Calculated properties

1. RbLiCu2Te2 (space group P-3m1), neutral Te-on-Cu antisite, 24-atom cell: DFT-PBE (remark: doubtful: the moment doesn't fit the electron count, so bands are partly filled on this k-mesh) calculated HOMO-LUMO gap 0.000 eV
2. LiH2N (space group No. 5), neutral H vacancy defect (VH) (site 1 of 2), relative to the pure elements, supercell of 32 atoms: DFT (LDA) (remark: doubtful: it includes the strain energy of another functional's geometry) ΔE_f 2.92 eV
3. Sn2SSeTe2 (space group No. 156), Sb replacing Te (SbTe) (site 2 of 2), 1-in-8 replacement: DFT (LDA) electronic density of states near the Fermi level (within about 0.4 eV) 0.478 states/eV per atom
4. FeTi2S4 (space group C2/m): DFT-PBEsol lattice parameter along the a axis 12.25 Å, b-axis lattice constant 3.325 Å, lattice constant c 5.678 Å, mass per unit volume 4.510 g cm⁻³, nearest-neighbor distance averaged over all atoms 2.298 Å, angle between the a and c axes of the conventional cell 117.0 degrees; vs measured: a = 5.95, b = 3.421, c = 11.497 Å (monoclinic Cr3S4-type, 300 K, I12/m1 setting, powder X-ray diffraction, on the paper's own axes), density 3.95 g/cm³ (heideite)
5. SnSi3 (space group P-6m2): DFT-PBE (remark: doubtful: the k-mesh, or the interpolation on it, may be too coarse) electronic density of states near the Fermi level (within about 0.4 eV) 0.094 states/eV per atom
6. CuPt-ordered GaAlAs2(11-20) surface, thickness t = 4.0 Å: DFT-PBEsol E_vac − E_CBM 3.79 eV
7. CuGaS2 (space group No. 8), I replacing S (IS) (next to 3 Cu and 1 Ga), biaxial ε_∥ = -1% on (10-10), doping level 1/16: DFT-PBE electronic density of states near the Fermi level (within about 0.4 eV) 0.156 states/eV per atom
8. MgCd2SeTe2 (space group No. 8): DFT-r2SCAN V/N 32.4 Å3/atom
9. AlN(110) surface (space group No. 216), thickness t = 9.3 Å: DFT-PBEsol nearest-neighbor distance averaged over all atoms 1.847 Å, distance between the top and bottom atomic planes of the slab 7.718 Å, minimum nearest-neighbour distance 1.787 Å
10. SnSiO4 (space group P-421m), (100) surface, 8.9 Å film: HSE06@PBE calculated smallest direct gap 3.758 eV
11. GeSi4C (space group P3m1), neutral Si vacancy (site 4 of 4), 24-atom cell: GFN1-xTB (tight binding) electronic density of states near the Fermi level (within about 0.4 eV) 0.307 states/eV per atom
12. PdNiSi (space group No. 157), neutral Pd antisite on the Ni site (PdNi), periodic cell with 27 atoms: DFT-r2SCAN electronic density of states near the Fermi level (within about 0.4 eV) 0.233 states/eV per atom
13. orthorhombic WP, neutral H at an interstitial site (H(i)), periodic cell with 32 atoms: DFT-PBE electronic density of states near the Fermi level (within about 0.4 eV) 0.473 states/eV per atom
14. CsKPb2Br6 (space group No. 38): PET-MAD-S 1.6 (machine-learned potential) Hill shear modulus 6.56 GPa, Young's modulus E in the Hill approximation 17.67 GPa, max. Γ phonon freq. (computed cell) 155.3 cm^-1
15. 4H-NbSe2 (space group P-6m2), sheet, 2 layers: LDA+SOC electronic density of states near the Fermi level (within about 0.2 eV) 0.903 states/eV per atom
16. willemite-II Si3N4, Al replacing Si (AlSi), 16.7% Al doping: DFT-PBE total magnetization of the cell 1 μB, maximum spin magnetic moment on a single atom 0.055 μB
17. PbF4 (space group No. 139): PBE+D3(BJ) m_e* 0.76 mₑ
18. B2TaNbO8 (space group No. 119): optB86b-vdW (remark: doubtful: it includes the strain energy of another functional's geometry) E_form -2.87 eV/atom
19. Pt2Al3(10-10) surface (space group No. 164), thickness t = 14.6 Å: r²SCAN+D3(BJ)-ATM work function 4.68 eV
20. TaWMo (space group P3m1), (11-20) surface, 9.1 Å film: EAM (force field) E_surf 2.29 J m⁻²
21. Mo3ReS8 (space group No. 44), neutral Mo vacancy defect (VMo) (site 1 of 2), periodic cell with 24 atoms: PBE+D3(BJ) average displacement of first-nearest-neighbor atoms away from the defect site -0.027 Å, maximum host-atom displacement 0.427 Å
22. AlBN2(11-20) surface (space group No. 156), thickness t = 4.3 Å: DFT-PBEsol E_surf 1.57 J m⁻²
23. GeSe, sheet: HSE03 calculated energy gap 1.45 eV
24. YCl (space group R-3m), sheet, 1 layer: DFT-PBE electronic density of states near the Fermi level (within about 0.2 eV) 1.584 states/eV per atom
25. TlSe(10-10) surface (space group No. 194), thickness t = 17.9 Å: PBE+D3(BJ) electronic density of states near the Fermi level (within about 0.2 eV) 0.484 states/eV per atom
26. tetradymite-type Sb2SeTe2 (space group R-3m), neutral Se vacancy, under +2% of biaxial strain in the (0001) plane, 35-atom cell, from the pure elements: PET-OMat-S+D3(BJ) (machine-learned potential) ΔE_f 1.93 eV
27. MnSiSb2 (space group P3m1): DFT-PBEsol magnetization M 0.88 Bohr magnetons per atom
28. WMo2Si6 (space group C222), (001) surface, 13.2 Å film: DFT-HSE06 (remark: doubtful: the step to a band edge, which was taken from another method's bands, may not hold here) calculated energy gap 0.00 eV
29. HfTiO4 (space group P21212), (010) surface, 7.6 Å film: DFT-HSE06 E_vac − E_CBM 3.35 eV
30. rock-salt CsCl (space group Fm-3m), Te substituting for Cl, 1 in 16: DFT-PBEsol total magnetization of the cell 1 μB, maximum spin magnetic moment on a single atom 0.344 μB
31. zinc-blende CdTe (space group F-43m), (110) surface, 7.0 Å film: DFT-PBE E_surf 0.22 J m⁻²
32. PdPtSn8 (space group C222): DFT-r2SCAN V/N 24.1 Å3/atom